wurtzite indium mononitride by MS2 → volume 16 Å³/atom [measured: volume = 15.39 Å³/atom (diffraction)]
wurtzite CdS (P63mc) by RPBE → volume 27 Å³/atom [measured: volume = 25.12 Å³/atom (diffraction)]
AlPtCo2 (Pmmm, no. 47) by EAM (force field) → shear modulus (Hill average) 53.35 GPa, Young's modulus (Hill average) 144.8 GPa, Poisson's ratio (Hill average) 0.357, longitudinal speed of sound in a polycrystal 4.734 km/s, transverse speed of sound in a polycrystal 2.231 km/s, elastic Debye temperature 316.6 K
fluorite hafnium(IV) oxide by r2SCAN+rVV10 → calculated band gap 4.3 eV [measured: HfO2 (phase not stated): band gap = 5.78 eV]
MoWTe4, atomically thin sheet by PBE → work function 4.4 eV
MnVTa2 (P2/m, no. 10), biaxially strained by +1% in the (001) plane by vdW-DF-cx → volume 15 Å³/atom
V2N (divanadium nitride) (I41/amd, no. 141), shear strain of +3.38% between the [110] and [001] directions by revPBE → density of states within about 0.2 eV of the Fermi level 0.878 states/eV per atom
β-strontium carbodiimide by HSE06@PBE → calculated band gap 4.4 eV
Pb3Tl2O5F2 (I4/mmm) by r²SCAN (remark: doubtful: it includes the strain energy of another functional's geometry) → formation energy -1.2 eV/atom
Ba2FeNbO6 (barium ferroniobate) (P4/mmm, no. 123), nonmagnetic calculation by r²SCAN (remark: doubtful) → density of states within about 0.4 eV of the Fermi level 0.416 states/eV per atom
Ta3HfC4 (Pm-3m, no. 221), in the Ta3NbC4 lattice by MACE-MPA-0 (machine-learned potential) → bulk modulus 384 GPa
VTa3O8 (Immm, no. 71), at a pressure of 20 GPa by PBEsol → lattice constant a 5.745 Å, lattice constant b 6.683 Å, lattice constant c 6.606 Å, density 9.453 g/cm³, mean distance to the nearest neighbour 1.945 Å, mean distance from the V site to its 6 nearest neighbours 1.946 Å
RbNaH2O2 (Pm) by GW (G₀W₀@PBE) → calculated smallest direct gap 5.266 eV
ZnCdO2 (P3m1, no. 156), biaxially strained by -1% in the (0001) plane by PBEsol → volume 14 Å³/atom
EuGeN2 (P3m1, no. 156) by PET-OMat-S (machine-learned potential) → volume 16 Å³/atom
Pb2ZrTiO6 (lead zirconate titanate 50/50) (Fm-3m, no. 225), at a pressure of 2.5 GPa by PBE (remark: doubtful: it includes the strain energy of another functional's geometry) → enthalpy relative to the P4/mmm structure -19.43 meV/atom
Al2GaYN4 (Cm, no. 8) by PBEsol → mean distance from the Y site to its 4 nearest neighbours 2.161 Å
rutile titanium(IV) oxide, +2% uniaxial strain parallel to [100] by rigid-ion Morse (force field) → volume 11 Å³/atom [measured: unstrained TiO2 (P42/mnm): volume = 10.41 Å³/atom (diffraction)]
rhombohedral moly disulfide, biaxially strained by +1% in the (0001) plane by PBEsol → hole mass (harmonic mean over directions) 0.607 m_e [measured: unstrained MoS2 (2H, P63/mmc): hole mass = 0.8 m_e (in the basal plane, 20 K, ARPES)]
beta-nickel monoaluminide, biaxially strained by -1% in the (110) plane by EAM (force field) → volume 11 Å³/atom [measured: unstrained NiAl (Pm-3m): volume = 11.96 Å³/atom (diffraction)]
PbTiO3 (lead(II) titanate) (Amm2, no. 38) by GLLB-SC → electron effective mass 1.04 m_e
24R-carborundum, biaxially strained by +0.8% in the (10-10) plane by PBE → lattice constant a 3.096 Å, lattice constant c 61.21 Å, density 3.129 g/cm³, mean distance to the nearest neighbour 1.898 Å, shortest distance from C to its first shell of neighbours 1.897 Å, longest distance from C to its first shell of neighbours 1.916 Å [measured: unstrained SiC (21R, R3m): a = 3.073, c = 52.78 Å; unstrained SiC (phase not stated): density = 3.21 g/cm³ (platelets)]
VHfSiGe (Pmm2, no. 25), under biaxial strain of +3.6% in the (001) plane, other dimensions fixed by PBE → density of states within about 0.2 eV of the Fermi level 0.599 states/eV per atom, energy relative to the unstrained cell 38.28 meV/atom, mean in-plane stress, positive in tension 9.683 GPa
V2TiHfO8 (Imm2, no. 44) by LAK → density of states within about 0.4 eV of the Fermi level 0.299 states/eV per atom, spin polarisation near the Fermi level 99.98 %, largest spin moment on one atom 1.090 μB
Cu2Sr2SiGe (Pmm2, no. 25), biaxially strained by +1% in the (001) plane by PBEsol → longest distance from Sr to its first shell of neighbours 3.353 Å, strain normal to the (001) plane -0.961 %
Cd6S4SeTe (P3m1, no. 156) by PET-MAD-S 1.6 (machine-learned potential) → lowest optical phonon at the zone centre (negative if imaginary) 21.43 cm⁻¹
WReS2Se2 (Pm), +4.5% biaxial strain in the (001) plane by LDA → volume 19 Å³/atom
MnFeNi6 (P4/mmm), +1.5% biaxial strain in the (001) plane by MEAM (force field) → energy relative to the unstrained cell 3.688 meV/atom, mean in-plane stress, positive in tension 3.413 GPa
Al2NP (R3m) by LDA → volume 15 Å³/atom
Mo3WS6Se2 (Cm, no. 8), at a pressure of 6 GPa by PBE → hole mass (harmonic mean over directions) 0.621 m_e
WSe2 (tungsten(IV) selenide), atomically thin sheet by PET-OMat-S+D3(BJ) (machine-learned potential) (remark: without LO-TO splitting) → highest zone-center phonon 305 cm-1
KBMo2O8 (P-3m1, no. 164), at a pressure of 1.5 GPa by PBEsol (remark: without LO-TO splitting) → highest zone-center phonon 1022 cm-1